Simulation summary

LaScO3 (P21/m) by DFT (r2SCAN) => volume per atom 15.9 A^3/atom; vs experiment: LaScO3 (Pnma): volume = 13.31 Å³/atom (diffraction)
BaBePH (P3m1) by DFT (r2SCAN) => volume per atom 17.4 A^3/atom
rhombohedral Al2Mo4WTa (R-3m), neutral aluminum vacancy (V(Al)), 32-atom cell, from the pure elements by DFT-PBEsol (remark: doubtful) => ΔE_f 2.54 eV
tetragonal Ag8Ti (I4/mmm) by PET-OMat-S (machine-learned potential) => formation energy per atom 0.06 eV/atom
tetragonal ZnAcAsO (100) surface (P4/nmm), 6.2 Å film by DFT-PBEsol => ionization potential 3.49 eV
orthorhombic Mo6W3V2Nb (Cmmm) by DFT (r2SCAN) => volume per atom 15.5 A^3/atom
monoclinic In4Cu2Au (C2/m) by r2SCAN+SOC => calculated electronic band gap 0.00 eV
cubic Ta4LaO12 (Im-3m), neutral hydrogen interstitial (H(i)), 34-atom cell by optPBE-vdW => D(E) averaged from about 0.4 eV below to about 0.4 eV above E_F 0.392 states/eV per atom
Nb5Ir4Pd (P4/mmm), (110) surface, 8.0 Å film by hybrid DFT (HSE06) => calculated electronic band gap 0.00 eV
CrPS3Te (C2/m), sheet, 1 layer by rVV10 => net magnetic moment μ 0.50 μB/atom
monoclinic Rb4CsF5 (100) surface (C2/m), 5.8 Å film by hybrid DFT (HSE06) => calculated electronic band gap 5.00 eV
hexagonal NiCl2 (P63mc), free-standing 2D crystal, 3 layers by r2SCAN+rVV10 => hole effective mass m_h* harmonically averaged over directions 0.826 m0, highest spin magnetic moment among all atomic sites 1.595 Bohr magnetons